DFT results

1. zirconium sulfide (ZrS) (P6<sub>3</sub>/mmc): GGA-PBEsol (remark: doubtful) mean Fermi velocity 3.614 10⁵ m/s
2. intermetallic ScY<sub>6</sub>Li (P-6m2): PET-MAD-S 1.6 (machine-learned potential) (remark: without LO-TO splitting) highest zone-center phonon frequency 255 cm⁻¹
3. SnSi<sub>3</sub>O<sub>8</sub> (Immm): MACE-MPA-0 (machine-learned potential) lowest optical phonon at the zone centre (negative if imaginary) 26.76 cm⁻¹
4. indium gallium nitride (InGa<sub>2</sub>N<sub>3</sub>) (Cm), (001) in-plane biaxial strain of -3%: GGA-PBEsol hole mass (harmonic mean over directions) 0.297 m_e, energy relative to the unstrained cell 26.14 meV/atom, mean in-plane stress, positive in tension -11.32 GPa
5. rock-salt CsCl (Fm-3m): GGA-PBEsol (remark: without LO-TO splitting) highest zone-center phonon frequency 98 cm⁻¹ [lab value: CsCl (Pm-3m): highest zone-centre phonon 101 cm⁻¹ (film, far-infrared transmission)]
6. beryllium cadmium mercury selenide (BeCdHgSe<sub>3</sub>) (P3m1): GGA-PBEsol lowest optical phonon at the zone centre (negative if imaginary) 20.61 cm⁻¹
7. NbSi<sub>6</sub>C<sub>7</sub> (R3m), +2% biaxial (0001) strain at constant perpendicular cell length: CHGNet 0.3.0 (machine-learned potential) energy relative to the unstrained cell 11.46 meV/atom, mean in-plane stress, positive in tension 8.307 GPa
8. Ge4SSeTe2 (Pm), Pm site ordering, fraction of unlike pairs = 17%: r2SCAN meta-GGA theoretical band gap 0.40 eV